DFT results

1. K4Sc3GaO8 (R-3m): DFT-HSE06 calculated VBM–CBM gap 5.0 eV
2. tetragonal Cu2 La1 Nd1 O2 S2 (P4mm): DFT-HSE06 (remark: 4f levels left out) calculated VBM–CBM gap 2.9 eV
3. Rb3PaPu2Te6 (C2/m): r2SCAN+rVV10 calculated VBM–CBM gap 0.0 eV
4. FrKS (P4/nmm): DFT-HSE06 calculated VBM–CBM gap 3.0 eV
5. C22H14 (P21): r2SCAN+rVV10 calculated VBM–CBM gap 2.4 eV; vs observed: optical gap 3.2 eV (20 K, transmission EELS)
6. FeNbSe2 (P21/c): DFT-HSE06 calculated VBM–CBM gap 0.0 eV
7. IrPS (P2<sub>1</sub>3): DFT-HSE06 calculated VBM–CBM gap 2.7 eV
8. LaRhHg (Cmcm): DFT-r2SCAN calculated VBM–CBM gap 0.0 eV
9. LaScO<sub>3</sub> (R-3c): DFT-HSE06 calculated VBM–CBM gap 5.8 eV; vs observed: LaScO3 (Pnma): band gap 6.0 eV (onset of optical conductivity)
10. MoCr<sub>8</sub> (I4/mmm): DFT-r2SCAN calculated VBM–CBM gap 0.0 eV
11. TiCu2 (P6/mmm): DFT-r2SCAN calculated VBM–CBM gap 0.0 eV
12. C13H18N2O7 (P1): DFT-HSE06 calculated VBM–CBM gap 4.9 eV